Calculated properties

[r2SCAN] BaPbO2 (Cc): volume per atom = 20 Å³/atom
[r²SCAN+rVV10] K2 Pb2 S3 (No. 199): volume per atom = 30 Å³/atom
[r²SCANh] Cu1 Fe1 O2 (No. 9): volume per atom = 12 Å³/atom; vs expt.: Cu1 Fe1 O2 (R-3m): volume 11.41 Å³/atom (diffraction)
[HSE06] CsBe2Br2F3 (P-3m1): volume per atom = 27 Å³/atom
[HSEsol] N2 Pd1 Sr2 (No. 36): volume per atom = 16 Å³/atom
[r2SCAN] spinel Co₃Se₄ (No. 227): volume per atom = 18 Å³/atom; vs expt.: Co3Se4 (C2/m): volume 16.40 Å³/atom (diffraction)
[r2SCAN] Nd1 Os3 Si3 Y1 (No. 129), without spin polarization: volume per atom = 18 Å³/atom
[PBE] B2 O11 Si4 (No. 115): volume per atom = 24 Å³/atom
[r2SCAN] Cs2Ag2F9 (P422): volume per atom = 22 Å³/atom
[PBE] Cs1 In1 S6 Sn2 (No. 162): volume per atom = 32 Å³/atom
[r2SCAN] Ge3 La1 Ru4 V1 (No. 107): volume per atom = 16 Å³/atom
[r²SCAN+D4] Cl4 Te2 W1 (No. 8), without spin polarization: volume per atom = 29 Å³/atom
[r2SCAN] C1 Mg2 Nb2 (No. 164): volume per atom = 17 Å³/atom
[r2SCAN] RbKSmNbO5 (P4/nmm): volume per atom = 17 Å³/atom
[r2SCAN] Al2 Ce1 Ni4 Th1 (No. 187): volume per atom = 17 Å³/atom
[PBE] F6 Fe1 Mn1 Zn1 (No. 12): volume per atom = 13 Å³/atom
[r²SCAN+U] Fe1 Na3 O4 (No. 15): volume per atom = 11 Å³/atom
[rev-vdW-DF2] Br2 Ge1 I1 (No. 12): volume per atom = 38 Å³/atom
[r²SCAN+U] Cr1 O6 Rh1 Te1 (No. 102): volume per atom = 11 Å³/atom
[r2SCAN] Cs2 S9 Sr9 (No. 139): volume per atom = 33 Å³/atom
[r²SCAN+U] K1 Mn2 O4 (No. 1): volume per atom = 13 Å³/atom
[r2SCAN] CrN (Imm2): volume per atom = 11 Å³/atom; vs expt.: CrN (Fm-3m): volume 8.92 Å³/atom (diffraction)
[r²SCAN+U] Ni1 O4 Sb1 (No. 109): volume per atom = 11 Å³/atom
[r²SCAN+U+rVV10] Cl6 Mo1 Rb1 V1 (No. 1): volume per atom = 28 Å³/atom